MgSc6S8 (space group Fm-3m) by DFT (r2SCAN) => volume 18.7 Å³ per atom
BiSbS3 (space group Pnma) by r2SCAN+rVV10 => volume 24.8 Å³ per atom
Ca2MgCu2 (space group P4/mbm) by r2SCAN+rVV10 => volume 22.8 Å³ per atom
Hf24CrGe15 (space group Imm2) by DFT (r2SCAN) => volume 18.8 Å³ per atom
Ni4CdSb12 (space group Im-3) by r2SCAN+rVV10 => volume 22.9 Å³ per atom
Pt2InTe3 (space group P-3m1) by r2SCAN+rVV10 => volume 24.8 Å³ per atom
Zr2Ti2GaC3 (space group P63/mmc) by DFT (r2SCAN) => volume 13.6 Å³ per atom
CuCrAs2S6 (space group P-31c) by r2SCAN+rVV10 => volume 20.0 Å³ per atom
Mg3Au2Sn (space group P4/mmm) by DFT (r2SCAN) => volume 19.5 Å³ per atom
Cu4GeP8 (space group I41/a) by r2SCAN+rVV10 => volume 16.4 Å³ per atom
Sr2NiRh2 (space group Cmce) by DFT (r2SCAN) => volume 21.9 Å³ per atom
ScP (space group P63/mmc) by DFT (r2SCAN) => volume 19.1 Å³ per atom [measured: ScP (Fm-3m): volume 18.74 Å³/atom (diffraction)]
hexagonal Al4SiC4 by hybrid DFT (HSE06) => volume 11.2 Å³ per atom [measured: volume 11.20 Å³/atom (298 K, diffraction)]
Sr32HfV7N32 (space group P1) by HSEsol => volume 18.2 Å³ per atom
Y4AgS2 (space group Cmcm) by DFT (r2SCAN) => volume 24.5 Å³ per atom
Dy2InSe (space group Cmcm) by DFT (r2SCAN) => volume 25.7 Å³ per atom